{"formula": "YSc2Ga3N6", "sg": "P3m1", "case": "at 9 GPa", "xc": "DFT (PBEsol)", "lattice constant a [angstrom]": 3.110, "lattice parameter c [angstrom]": 14.88, "ρ_calc [g/cm3]": 6.289, "⟨dNN⟩ [angstrom]": 2.161, "shortest center-to-vertex distance in the Sc coordination polyhedron [angstrom]": 2.182, "longest Sc–X distance (X = first-shell neighbor) [angstrom]": 2.210}
{"formula": "Sn2SiGeO8", "sg": "P1", "xc": "r2SCAN meta-GGA", "theoretical bandgap [eV]": 3.25}
{"formula": "cubic perovskite PbRbI3", "xc": "r2SCAN meta-GGA", "E_form [eV atom⁻¹]": -1.24}
{"formula": "Ni9Fe2Mn", "sg": "Cmmm", "case": "-1% biaxial strain parallel to (001)", "xc": "DFT (PBEsol)", "electronic DOS in a window of about ±0.4 eV centered on the Fermi energy [states/eV per atom]": 0.839, "DOS spin polarization near EF [%]": -32.83, "largest on-site spin moment [Bohr magnetons]": 3.204, "total energy per atom referenced to zero strain [meV atom⁻¹]": 1.822, "average of the two in-plane principal stresses (tension taken as positive) [GPa]": -2.903}
{"formula": "Cd2MgS3", "sg": "I-4m2", "xc": "DFT-LDA", "cell volume per atom [Å^3/atom]": 23.1}
{"formula": "rutile GeO2", "case": "at 8 GPa", "xc": "DFT-LDA", "lowest zone-center optical phonon frequency (negative if imaginary) [cm⁻¹]": 135.4, "average high-frequency dielectric constant": 4.141, "isotropically averaged refractive index n(λ → ∞)": 2.035, "linear birefringence (e-ray index minus o-ray index)": 0.081, "experimental value": "GeO2 (P42/mnm) at ambient pressure: electronic permittivity 4.4 (along c); GeO2 (hexagonal, P3121) at ambient pressure: size of the birefringence 0.04; GeO2 (tetragonal, rutile, P42/mnm) at ambient pressure: refractive index 2.05"}
{"formula": "Sn2Cu2La", "sg": "P4/nmm", "xc": "PET-MAD-S 1.6 (machine-learned potential)", "cell volume per atom [Å^3/atom]": 21.3, "experimental value": "volume 20.94 Å³/atom (diffraction)"}
{"formula": "LiCS2", "sg": "P21/c", "xc": "DFT-LDA", "E_form [eV atom⁻¹]": -0.48}